Within r2SCAN+rVV10, Cs2CdCrS4 (space group Fddd) is found to have a volume of 31.0 A^3/atom.
YNi3P2 (space group C2/m) was studied in r2SCAN, where its volume equals 13.3 A^3/atom.
Within r2SCAN, GdYbS3 (space group Cmcm) is found to have a volume of 22.6 A^3/atom.
AgC2N2H4S (space group P-1) was studied in r2SCAN+rVV10, where its volume equals 11.5 A^3/atom. Measurements on it find a volume of 12.22 Å³/atom (293 K, diffraction).
BaSnNb2O8 (space group C2/m) was studied in r2SCAN, where its volume equals 17.3 A^3/atom.
DyS (dysprosium monosulfide) (space group Fm-3m) was studied in r2SCAN, where its volume equals 20.8 A^3/atom.
KSb2F7 (space group P21/c) was studied in r2SCAN+rVV10, where its volume equals 15.9 A^3/atom. Experiment gives it a volume of 16.87 Å³/atom (diffraction).
AuSn2Bi (space group Cmcm) was studied in r2SCAN+rVV10, where its volume equals 27.5 A^3/atom.
Within r2SCAN, Li3Tl2RhO6 (space group C2/m) is found to have a volume of 11.3 A^3/atom.
La4NiAl3O12 (space group I4/mmm) was studied in r2SCAN+U, where its volume equals 11.0 A^3/atom.
CsAuS (space group Cmcm) was studied in r2SCAN+rVV10, where its volume equals 32.2 A^3/atom.
KEuGeSe4 (space group P21/m) was studied in r2SCAN+rVV10, where its volume equals 28.1 A^3/atom.